Simulation summary

Calculations on Ta2B (ditantalum boride) (space group I4/mcm) with r²SCAN yield an incompressibility of 261 GPa.
Calculations on B1 strontium monoxide with r²SCAN yield an incompressibility of 94 GPa. Experimentally, it has a bulk modulus of 91 GPa (halite, 298 K, isothermal).
With r²SCAN, we obtain for vanadium manganese silicide (V2MnSi6) (space group C222) an incompressibility of 182 GPa.
With r²SCAN, we obtain for D022 niobium trialuminide an incompressibility of 136 GPa.
Calculations on CaNi4P3 (space group P4/mmm) with r²SCAN yield an incompressibility of 145 GPa.
Calculations on Ca3LaAu2 intermetallic (space group P2_1/m) with r²SCAN yield an incompressibility of 39 GPa.
With r²SCAN, we obtain for titanium tantalum silicide (TiTaSi) (space group Fddd) an incompressibility of 190 GPa.
Calculations on yttrium niobium oxide (Y3NbO7) (space group C222_1) with r²SCAN yield an incompressibility of 146 GPa.
With r²SCAN, we obtain for yttrium tantalum nitride (Y3TaN4) (space group Cmmm) an incompressibility of 209 GPa.
Calculations on Hf2Sn (space group P63/mmc) with r²SCAN yield an incompressibility of 121 GPa.
With r²SCAN, we obtain for TiW7 intermetallic (space group P4/mmm) an incompressibility of 291 GPa.
Calculations on Zr2Si (dizirconium silicide) (space group I4/mcm) with r²SCAN yield an incompressibility of 132 GPa.
With r²SCAN, we obtain for ZnInAsTe (space group R3m) an incompressibility of 53 GPa.
With r²SCAN, we obtain for Hf2ZnN (space group Cmcm) an incompressibility of 164 GPa.
With GGA-PBEsol, we obtain for rock-salt titanium(III) nitride an incompressibility of 302 GPa. Experimentally, it has a bulk modulus of 282 GPa (powder, radial X-ray diffraction in a diamond-anvil cell at 54.7 degrees).
Calculations on yttrium manganese carbide (Y12Mn5C15) (space group P-62m) with r²SCAN yield an incompressibility of 118 GPa.
Calculations on LaTc2Ge2 (space group C2/m) with r²SCAN yield an incompressibility of 122 GPa.
With r²SCAN, we obtain for Ca2SnO4 (dicalcium stannate) (space group Pbam) an incompressibility of 132 GPa. In the lab, Ca2SnO4 (Pbam) shows a bulk modulus of 125 GPa (orthorhombic Pb2PtO4-type, 300 K, high-pressure synchrotron powder XRD).
Calculations on yttrium bismuth oxide (Y3BiO7) (space group Cmcm) with r²SCAN yield an incompressibility of 157 GPa.
Calculations on anti-Ruddlesden–Popper Ca4As2O (space group I4/mmm) with r²SCAN yield an incompressibility of 62 GPa.
Calculations on TaCo4Ga3 intermetallic (space group I4/mmm) with r²SCAN yield an incompressibility of 199 GPa.
With r²SCAN, we obtain for scandium iron silicide (ScFe2Si2) (space group Pbcm) an incompressibility of 147 GPa.
With r²SCAN, we obtain for titanium vanadium carbide (Ti5VC3) (space group C2/m) an incompressibility of 203 GPa.
Calculations on CdP2 (cadmium diphosphide) (space group Pna2_1) with r2SCAN+rVV10 yield an incompressibility of 65 GPa.
With r²SCAN, we obtain for CuInTe2 (copper indium ditelluride) (space group I-42d) an incompressibility of 49 GPa. In experiments on it, the bulk modulus is 45 GPa (at room temperature).
Calculations on EuAu4Si2 (space group Cmmm) with r²SCAN yield an incompressibility of 105 GPa.
Calculations on copper gallium aluminum sulfide (Cu2GaAlS4) (space group I-4) with r²SCAN yield an incompressibility of 87 GPa.
With r²SCAN, we obtain for TlLu4N3 (space group P63/mmc) an incompressibility of 133 GPa.
With r²SCAN, we obtain for BaCu2O2 (space group I41/amd) an incompressibility of 76 GPa.
With r²SCAN, we obtain for A15 Nb3Te an incompressibility of 176 GPa.
Calculations on SrGeSe2 (space group Pmc21) with r2SCAN+rVV10 yield an incompressibility of 43 GPa.
With r²SCAN, we obtain for lanthanum molybdenum nitride (LaMoN3) (space group C2/c) an incompressibility of 91 GPa.